Calculated properties

Within r2SCAN, MoAs (space group P-6m2) (-1% uniaxial strain along [0001]) is found to have a basal-plane resistivity due to electron-phonon scattering at 300 K of 15.81 uOhm cm, a c-axis electron-phonon resistivity at 300 K of 11.80 uOhm cm, an electron-phonon mass enhancement parameter λ of 0.258 and an electronic mean free path at T = 300 K of 9.199 nm.
Within SevenNet-l3i5 (machine-learned potential), Sr₂Bi₂O₂Te₃ (space group C2/m) is found to have an E_form of -1.37 eV atom⁻¹.
Within PET-OMat-S (machine-learned potential), InAlN2 (space group R3m) is found to have a mean phonon thermal conductivity κ_ph at a temperature of 300 K of 75.49 W/(m·K), a κ_L perpendicular to c at 300 K of 81.93 W/(m·K), a c-axis phonon thermal conductivity κ_ph at T = 300 K of 62.59 W/(m·K) and an orientation-averaged phonon thermal conductivity at 300 K for isotopically pure material of 76.34 W/(m·K).
Within HSE06, Ba3In2As3P (space group C2) (at 4 GPa) is found to have a volume of 29.3 A^3/atom.
Within PBEsol, Y₂CuZnAs₂O₂ (space group P-4m2) is found to have a D(E) averaged from about 0.2 eV below to about 0.2 eV above E_F of 0.192 states/eV per atom.
NbTi₂AlB (space group P4/mmm) was studied in HSE06, where its lowest optical phonon frequency at Γ (imaginary shown as negative) equals 171.4 cm⁻¹.
Within r²SCAN+SOC, Ti₂Nb₂N₃ (space group I4/mmm) is found to have an E_form of -1.49 eV atom⁻¹.
Within PBEsol, CaMgPO4F (space group C2/c) (remark: without LO-TO splitting) is found to have a top zone-centre optical mode of 1043 cm⁻¹.
Mg₃PI₃ (space group Pm) was studied in SCAN, where its E_form equals -1.08 eV atom⁻¹.
Within PBEsol, SrO₂ (space group Pa-3) (remark: without LO-TO splitting) is found to have a top zone-centre optical mode of 890 cm⁻¹. When SrO2 (I4/mmm) is measured, the highest zone-centre phonon is 865 cm⁻¹ (powder, Raman).
MgHgS2 (space group Cm) was studied in ωB97X, where its computed E_g equals 7.11 eV.
CrIr₃ (space group Pm-3m) was studied in HSEsol, where its magnetization M equals 0.38 Bohr magnetons per atom.
Within BEEF-vdW, Ti₂Ru₂C₃N (space group Cmmm) (in the unit cell of Ti₂Nb₂C₃N) is found to have a D(E) averaged from about 0.2 eV below to about 0.2 eV above E_F of 0.686 states/eV per atom.
Within SevenNet-l3i5 (machine-learned potential), Rb₂OsO₂F₄ (space group C2/m) is found to have a volume of 17.3 A^3/atom.
TaWRu₄Pt₂ (space group I4/mmm) was studied in SevenNet-l3i5 (machine-learned potential), where its Hill-averaged shear modulus G_H equals 76.80 GPa, its Young's modulus (Voigt–Reuss–Hill average) equals 211.1 GPa, its C11 equals 378.2 GPa, its C12 equals 197.4 GPa, its C13 equals 255.1 GPa and its C33 equals 360.0 GPa.
Within r2SCAN, AgPb2Br5 (space group C2/c) (at 1.5 GPa) is found to have a computed E_g of 2.33 eV.
Mg₄LaAg (space group P4/mmm) (in the unit cell of Mg₄ScAg) was studied in PBEsol, where its lowest optical phonon frequency at Γ (imaginary shown as negative) equals 73.72 cm⁻¹.
Within PBEsol, Mg₂Zn₃S₅ (space group I4/mmm) is found to have a volume of 16.4 A^3/atom.
AlGeP (space group Cm) was studied in r2SCAN, where its a-axis length equals 6.774 angstrom, its b equals 3.916 angstrom, its c-axis length equals 9.932 angstrom, its calculated density equals 3.381 g/cm^3, its mean nearest-neighbour distance equals 2.379 angstrom and its average distance between Ge and its 4 nearest neighbours equals 2.422 angstrom.
PbMg3Se2Te2 (space group Amm2) was studied in r2SCAN, where its conduction-band effective mass equals 0.65 m₀.
Within DD-r²SCANH, Mg₂Zn₃O₅ (space group I-4m2) ((001)-plane biaxial strain: -3%) is found to have a computed min. direct gap of 4.092 eV. As measured, Zn0.6Mg0.4O (alloy, wurtzite, P63mc) has an optical gap of 4.35 eV (film, 298 K, direct-gap plot, excitonic edge, barrier layer, optical transmittance).
Mg₂Hg₃Zn₃Se₈ (space group P3m1) (in the unit cell of Mg₂Hg₃Zn₃S₈) was studied in r2SCAN, where its mean nearest-neighbour distance equals 2.423 angstrom and its ⟨d⟩ from the Se site to its 4 NNs equals 2.456 angstrom.
Within GFN1-xTB (tight binding), Pb₄SnSe₂Te₃ (space group R3m) is found to have a lowest optical phonon frequency at Γ (imaginary shown as negative) of 10.91 cm⁻¹.
Within mBEEF, Pt₃SSe₂Te₃ (space group P3m1) is found to have a computed E_g of 0.00 eV.
Within SevenNet-0 (machine-learned potential), CaFeO₄ (space group I4₁/a) is found to have a volume of 12.4 A^3/atom.
Within HSE06, Hg₄CdSe₂Te₃ (space group Imm2) ((010)-plane biaxial strain: +1%) is found to have a strain energy of 1.487 meV atom⁻¹ and an average in-plane stress (tensile positive) of 0.698 GPa.
Within LDA, ScPdSi (space group P-6m2) is found to have a D(E) averaged from about 0.4 eV below to about 0.4 eV above E_F of 0.426 states/eV per atom.
FeCN2 (space group R-3m) was studied in WC, where its computed E_g equals 0.00 eV.
Within MACE-MPA-0 (machine-learned potential), ScGa2AlN4 (space group I-4) is found to have a Hill-averaged shear modulus G_H of 79.48 GPa, a Young's modulus (Voigt–Reuss–Hill average) of 204.4 GPa, a C11 of 224.4 GPa, a C12 of 125.8 GPa, a C13 of 128.8 GPa and a C33 of 214.1 GPa.
Within r2SCAN, MnCr₂SnO₆ (space group R3) is found to have an E_form of -2.12 eV atom⁻¹.
Within PET-MAD-S 1.6 (machine-learned potential), SnSi₃ (space group P-6m2) is found to have a volume of 23.6 A^3/atom.
Within PET-MAD-S 1.6+D3(BJ) (machine-learned potential), Li6SbAs (space group P4/nmm) (2 + 2 superlattice) is found to have a Hill-averaged shear modulus G_H of 32.52 GPa, a Young's modulus (Voigt–Reuss–Hill average) of 75.92 GPa, a Poisson's ratio (Hill) of 0.167, a longitudinal sound velocity v_l (polycrystalline) of 5.002 km s⁻¹, a shear sound speed (polycrystalline) of 3.162 km s⁻¹ and a θ_D from the mean sound velocity of 418.1 K.